[BEEF-vdW] Cd1 Cu4 Sn1 (space group C2/m): DOS within ~0.2 eV of E_F = 0.263 states/eV per atom
[DFT-PBEsol] Cr1 Rh6 Y1 (space group P4/mmm): E_form = -0.28 eV per atom
[vdW-DF2] Cu1 La3 O6 (space group P2/m) (remark: doubtful): electron effective mass = 2.69 m_e
[DFT-PBEsol] Hf1 Mg1 Sb2 Ti2 (space group I4mm), cell parameters taken from HfMgTi₂Bi₂: c44 = 19.91 GPa, isotropic Poisson ratio (VRH) = 0.305, polycrystalline longitudinal elastic wave velocity v_l = 3.968 km s⁻¹, v_t (polycrystal) = 2.102 km s⁻¹, Debye temperature (elastic) = 250.0 K
[PBE+U] Ba2 Cr1 Ir1 O6 (space group Fm3̄m): lattice parameter a = 8.072 Å
[optB88-vdW] Ag1 Mg1 Pd2 (space group F4̄3m): volume per atom = 16.4 Å³ per atom
[SevenNet-0 (machine-learned potential)] Co1 Pd2 (space group Immm), +1.5% isotropic strain within the (001) plane: strain energy E_s = 4.548 meV atom⁻¹, average in-plane normal stress (+ tensile, − compressive) = 3.387 GPa
[DFT-HSE06] AlB2-type ZrB₂, -3% uniaxial deformation along [11̄00], cell otherwise fixed: DOS within ~0.2 eV of E_F = 0.079 states/eV per atom, strain energy E_s = 18.73 meV atom⁻¹, uniaxial tensile stress (negative in compression) = -20.24 GPa
[GAM] Au5 Li4 (space group I4/mmm): volume per atom = 18.3 Å³ per atom
[DFT-r2SCAN] Al4 As3 Ga2 Sb3 (space group P3m1): E_form = -0.35 eV per atom
[SG4] Al3 Ga2 O8 (space group C2/m), -0.5% uniaxial strain parallel to [100]: computed electronic band gap = 0.00 eV
[MACE-MPA-0 (machine-learned potential)] Al4 In2 N5 P1 (space group P3m1): B_0 = 138 GPa
[DFT-PBEsol] C₁₂H₃₀I₄N₂ (space group C2/m), under an applied pressure of 1.5 GPa (remark: doubtful): electron effective mass = 1.57 m_e
[HSE06+D3] N (space group P42/mnm): computed electronic band gap = 9.08 eV; vs expt.: N2 (Pa-3): optical gap = 8.5 eV (film, 6 K, VUV absorption)
[DFT-HSE06] Mo8 V1 (space group I4/mmm): DOS within ~0.2 eV of E_F = 0.415 states/eV per atom
[BLYP] Nb3 Rh1 (space group Pm3̄n): volume per atom = 17.9 Å³ per atom; vs expt.: volume = 16.73 Å³/atom (diffraction)